Task: estimate the learned potential, on a structure that it relaxed and DFT didn't result for a tetragonal PdCoFe5V(001) slab (P4/mmm) (slab: large).
Answer: adsorption energy of H by a learned potential, on a structure that it relaxed and DFT didn't -0.48 eV, adsorption energy of N by a learned potential, on a structure that it relaxed and DFT didn't -1.74 eV and adsorption energy of H less that of N by a learned potential, on a structure that it relaxed and DFT didn't 1.26 eV

Q: What does r2SCAN give for the neutral Co vacancy in tetragonal Al32Co15Zr12 (P4/mmm) (under cobalt-rich conditions)?
A: The formation energy is 0.25 eV.

Task: estimate the HSE06 result for ZrTi3O8 (C2/c).
Answer: calculated band gap 3.98 eV

Task: estimate the G0W0@r²SCAN result for Bi2OF4 (Cmcm).
Answer: calculated band gap by G0W0 4.63 eV

In experiments on CuInS2 (I-42d), the volume is 21.04 Å³/atom (diffraction).
Task: estimate the r²SCAN+rVV10 result for roquesite (copper indium disulfide).
Answer: volume 20.9 Å³ per atom

Task: estimate the r²SCAN+rVV10 result for monoclinic Mg30SiTe32 (Cm).
Answer: magnetic moment 0.00 μB per atom

Q: What does r2SCAN give for the (100) surface of Nb4PtZn2 (Cmmm)?
A: The surface energy is 2.35 J/m².

Q: What does r²SCAN+rVV10 give for In4Sb3As (P-43m)?
A: The bulk modulus is 49 GPa.

Q: What does r2SCAN give for monoclinic Si39C41 (Pm)?
A: The electronic permittivity by r2SCAN is 6.66.

Q: What does HSEsol give for trigonal V2TmK2RbO8 (P-3m1) (remark: 4f moments left out)?
A: The magnetic moment is 0.00 μB per atom.

Task: estimate the r²SCAN+rVV10 result for the (111) surface of Pt2B (Cmcm).
Answer: surface energy 1.72 J/m²

Task: estimate the r2SCAN result for Sr32RhSn15 (Im-3m) (remark: the magnetic order is undecided).
Answer: magnetic moment 0.02 μB per atom

Q: What does vdW-DF3-opt2 give for rhombohedral Ta2Pb3S4 (R-3m)?
A: The magnetic moment is 0.00 μB per atom.

Q: What does r2SCAN give for CaY6Nb6O18 (R-3)?
A: The density is 5.37 g/cm³, the energy above competing phases is 99 meV/atom and the cohesive energy is 6.92 eV/atom.

Q: What does r2SCAN give for tetragonal SnNi2Co15 (P4/nmm)?
A: The formation energy is 0.01 eV per atom.

Task: estimate the r2SCAN result for a tetragonal Zr3Si(130) slab (P4_2/n).
Answer: surface energy 1.99 J/m²

Task: estimate the r²SCAN+U result for Mn8Sb16O33 (P1).
Answer: formation energy -1.65 eV per atom

Q: What does r2SCAN give for a hexagonal Ta2FeN3(0001) slab (P6_3/mmc)?
A: The work function is 3.53 eV.

Q: What does r2SCAN give for the neutral Nb vacancy in hexagonal NbBe4NaO7 (P6_3mc)?
A: The change of the net moment by a vacancy is 1 μB.

Q: What does r²SCAN+rVV10 give for triclinic Bi15NaO8F32 (P1)?
A: The density is 8.46 g/cm³, the energy above competing phases is 54 meV/atom and the cohesive energy is 3.97 eV/atom.

Q: What does r²SCAN+rVV10 give for an orthorhombic AlGaCu2Te4(010) slab (Pmn2_1)?
A: The surface energy is 0.32 J/m².

Task: estimate the r2SCAN result for an orthorhombic AuHf(110) slab (Cmcm).
Answer: surface energy 1.73 J/m²

Task: estimate the r2SCAN result for Pt3Zn7 (Imm2).
Answer: shear modulus 42 GPa and Young's modulus 112 GPa

Task: estimate the HSE06 result for KBa5BiZn3Ge5O21 (P21).
Answer: calculated band gap 2.84 eV